Computed values

ScSCl [R3m]; HSE06+D3; bulk elastic modulus 18 GPa
C15H10O2 [P-1], at 1 GPa; PET-OMat-S+D3(BJ) (machine-learned potential) (remark: without LO-TO splitting); highest-frequency Γ mode without LO–TO splitting 3173 1/cm
TiW4Nb2Ta [R-3m]; GAM; DOS within ~0.2 eV of E_F 0.933 states/eV per atom
ordered Zr0.5Ti1.5B [P-1], +1.5% biaxial strain in the (100) plane, other dimensions held; DFT-r2SCAN; DOS within ~0.4 eV of E_F 0.720 states/eV per atom; strain energy E_s 6.955 meV/atom; direction-averaged in-plane stress σ_ip (positive for tension) 5.108 GPa
Na2Li2RhO4 [C2/m]; DFT-r2SCAN; DOS within ~0.2 eV of E_F 0.371 states/eV per atom; spin polarization near the Fermi level -99.98 %; maximum site-projected spin moment 0.562 Bohr magnetons
FeGa2BiO6 [R3]; r2SCAN+rVV10 (remark: not the ground state); net magnetic moment μ 0.50 μB/atom
SnTa2O6 [C2/m], -2.4% biaxial strain in the (001) plane; DFT-PBEsol; atomic volume 14.0 Å³/atom [measured: unstrained SnTa2O6 (Cc): volume 12.85 Å³/atom (diffraction)]
Sn4CGe3 [P3m1]; DFT-r2SCAN; crystallographic density D_x 5.756 g/cm3; average nearest-neighbor distance 2.452 angstrom; unit-cell parameter a 4.110 angstrom; c 13.90 angstrom; mean first-shell distance at the Sn site 2.572 angstrom
In4PSb3 [I-42m], on the lattice of In4AsSb3; DFT-r2SCAN; average nearest-neighbor distance 2.705 angstrom; average distance from the P site to its 4 nearest neighbors 2.615 angstrom
LiPd2Zn [Fm-3m]; DFT-r2SCAN; crystallographic density D_x 8.844 g/cm3; average nearest-neighbor distance 2.591 angstrom; unit-cell parameter a 5.983 angstrom; average distance from the Li site to its 8 nearest neighbors 2.591 angstrom
N-niobium pentoxide; DFT-PBEsol; harmonic average of the effective mass of holes over crystal directions 9.033 m0
CoAsS3 [C2/m]; DFT (LDA) (remark: doubtful: it includes the strain energy of another functional's geometry); formation energy from the elements -0.37 eV/atom
Zn7Ti [Fm-3m]; DFT-r2SCAN; DOS within ~0.2 eV of E_F 0.569 states/eV per atom
BaZnGe2O6 [R-3]; DFT-HSE06; stiffness matrix element C33 199.0 GPa; stiffness matrix element C44 20.14 GPa; VRH Poisson's ratio 0.310; longitudinal sound velocity v_l (polycrystalline) 5.835 km/s; v_t (polycrystal) 3.064 km/s; θ_D from elastic constants 422.3 K
Zn2SnCdO4 [P2/m]; MACE-MPA-0 (machine-learned potential); shear modulus (VRH average) 27.82 GPa; Hill Young's modulus E_H 76.88 GPa; VRH Poisson's ratio 0.382; longitudinal sound velocity v_l (polycrystalline) 4.549 km/s; v_t (polycrystal) 1.990 km/s; θ_D from elastic constants 287.6 K
A15 RhCr3 [Pm-3n]; DFT-r2SCAN; DOS within ~0.2 eV of E_F 1.485 states/eV per atom
PtCo [P-3m1], -0.5% biaxial strain in the (0001) plane; SevenNet-l3i5 (machine-learned potential) (remark: doubtful: it relaxed to a cell whose proportions differ from the given one's by over 8%); atomic volume 13.9 Å³/atom [measured: unstrained PtCo (P4/mmm): volume 13.34 Å³/atom (diffraction)]
C14H24Pb2 [C2/m]; rVV10; lowest q = 0 optical phonon frequency ν_opt (minus sign if imaginary) -34.93 1/cm
CsHI2 [I4/mcm], -1.5% uniaxial strain along [100], other dimensions held; DFT-r2SCAN; harmonic average of the effective mass of holes over crystal directions 1.089 m0; strain energy E_s 0.488 meV/atom; σ (uniaxial, tension positive) -0.255 GPa
ordered Al0.5Ga0.5Te [P4/nmm], -1.5% biaxial strain in the (001) plane; PET-OMat-S (machine-learned potential); atomic volume 25.2 Å³/atom
Mn4W2GeSi [P4/mmm]; PET-OMat-S (machine-learned potential); lowest q = 0 optical phonon frequency ν_opt (minus sign if imaginary) 110.6 1/cm
A15 AuV3 [Pm-3n], -0.5% uniaxial strain along [001]; DFT-PBEsol; DOS within ~0.2 eV of E_F 1.756 states/eV per atom; strain energy E_s 0.351 meV/atom; σ (uniaxial, tension positive) -1.564 GPa
C6H18N8O6S2 [P-1], -1.2% biaxial strain in the (001) plane; HSEsol; calculated band gap 4.23 eV
Cr4Mg [I4/m], on the lattice of Cr4Al; LAK; DOS within ~0.2 eV of E_F 0.735 states/eV per atom
FeZrC2 [P4/nmm]; DFT-HSE06 (remark: doubtful: a missing or small moment may come from starting with too little spin, or none); DOS within ~0.2 eV of E_F 0.203 states/eV per atom
Au3PSe4 [Pmn2_1]; DFT-r2SCAN; crystallographic density D_x 7.863 g/cm3; average nearest-neighbor distance 2.356 angstrom; unit-cell parameter a 7.938 angstrom; cell parameter along the b axis 7.346 angstrom; c 6.792 angstrom; average distance from the Au site to its 4 nearest neighbors 2.702 angstrom
Ag3Ta [I4/mmm], on the lattice of TaPd3; DFT-HSE06; DOS within ~0.2 eV of E_F 0.504 states/eV per atom; mean Fermi speed 4.512 10⁵ m/s; stiffness matrix element C11 303.5 GPa; stiffness matrix element C12 306.2 GPa; stiffness matrix element C13 230.7 GPa; stiffness matrix element C33 287.0 GPa
Au5PtRhFe [Pmm2]; r2SCAN+rVV10; DOS within ~0.2 eV of E_F 0.494 states/eV per atom; spin polarization near the Fermi level -34.22 %; maximum site-projected spin moment 3.441 Bohr magnetons
Rb2AuRhF6 [Fm-3m]; DFT-PBEsol (remark: doubtful); harmonic average of the effective mass of holes over crystal directions 4.355 m0
Ba2Cu2Cd2Te5 [P1], at 0.5 GPa; DFT-HSE06; calculated band gap 1.65 eV
Cd4Hg2S3Se3 [P3m1]; DFT-r2SCAN; atomic volume 27.4 Å³/atom
SnGe3Se3Te [Pm], +3.38% shear strain between [010] and [100]; GW (G0W0 from PBE); calculated band gap 0.71 eV